Computed values

[DFT (PBEsol)] orthorhombic TiNbO4 [Cmmm], pressurized to 4 GPa: cell length a = 6.584 Å, unit-cell parameter b = 6.716 Å, cell parameter along the c axis = 2.941 Å, density = 5.230 g/cc, average distance from each atom to its closest neighbor = 1.969 Å, mean Ti-site bond distance (CN = 6) = 1.964 Å
[DFT (PBE)] orthorhombic In2SeS [Pmn21], biaxially strained by +1.6% in the (001) plane: harmonic average of the effective mass of holes over crystal directions = 0.734 mₑ, ΔE vs. the undeformed cell = 1.492 meV atom⁻¹, mean in-plane stress (negative in compression) = 0.556 GPa
[rev-vdW-DF2] monoclinic Ge4SSe3 [Pm], uniaxial strain ε = -1.5% along [010]: first-shell Ge bond distance (max.) = 2.610 Å, mean transverse normal strain = 0.659 %
[SevenNet-0 (machine-learned potential)] trigonal InGaSb2 [P3m1], biaxially strained by +1% in the (0001) plane (remark: without LO-TO splitting): maximum zone-center phonon frequency (no LO-TO splitting) = 168 cm-1
[HSE06@PBE] Cd2SeTe [Cm], +1% biaxial strain in the (001) plane: calculated direct gap E_g,dir = 1.129 eV
[DFT (PBE)] tetragonal La2ScAlO6 [I4/m] (remark: doubtful: it includes the strain energy of another functional's geometry): enthalpy of formation = -3.3 eV per atom
[PBE+D3(BJ)] trigonal ZrTe2 [P-3m1], biaxially strained by +1% in the (0001) plane: cell length a = 3.916 Å, cell parameter along the c axis = 6.509 Å, density = 6.656 g/cc, average distance from each atom to its closest neighbor = 2.894 Å, distance from zirconium to the closest atom in its first coordination shell = 2.894 Å, first-shell Zr bond distance (max.) = 2.894 Å; vs experiment: unstrained ZrTe2 (P-3m1): density = 6.38 g/cm³; unstrained ZrTe2 (octahedral, P-3m1): a = 3.95, c = 6.63 Å (metal-rich sample)
[MACE-MPA-0 (machine-learned potential)] ZrVSi2 [Pmc21]: shear modulus (VRH average) = 83.58 GPa, E_VRH = 207.2 GPa
[PET-MAD-S 1.6 (machine-learned potential)] orthorhombic Si2CN4 [Aea2], +2.4% (001) biaxial strain, out-of-plane dimension fixed: ΔE vs. the undeformed cell = 20.15 meV atom⁻¹, mean in-plane stress (negative in compression) = 9.988 GPa
[SevenNet-l3i5 (machine-learned potential)] MnFeNi2 [Pmmm]: shear modulus (VRH average) = 64.36 GPa, E_VRH = 167.6 GPa
[SevenNet-l3i5 (machine-learned potential)] orthorhombic HfO2 [Pca21]: cell volume per atom = 11 Å³ per atom; vs experiment: HfO2 (P21/c): volume = 11.53 Å³/atom (diffraction)
[PET-OMAD-S (machine-learned potential)] orthorhombic CsPbBr3 [Amm2]: cell volume per atom = 39 Å³ per atom; vs experiment: CsPbBr3 (Pnma): volume = 39.83 Å³/atom (diffraction)
[r2SCAN meta-GGA] hexagonal HfCo6Ge3Si3 [P-6m2]: density = 8.717 g/cc, average distance from each atom to its closest neighbor = 2.369 Å, cell length a = 4.932 Å, cell parameter along the c axis = 7.545 Å, mean Hf-site bond distance (CN = 20) = 2.961 Å
[PBE+U] monoclinic Sr4V3O10 [C2/m]: enthalpy of formation = -3.0 eV per atom
[r2SCAN meta-GGA] cubic RbKCa2F6 [Fm-3m], uniaxial strain ε = +2% along [001]: calculated bandgap energy = 7.2 eV
[PET-OMAD-S (machine-learned potential)] monoclinic Al13Os4 [C2/m], +1.2% [001]/[010] shear strain: ΔE vs. the undeformed cell = 0.539 meV atom⁻¹, shear stress component = 0.963 GPa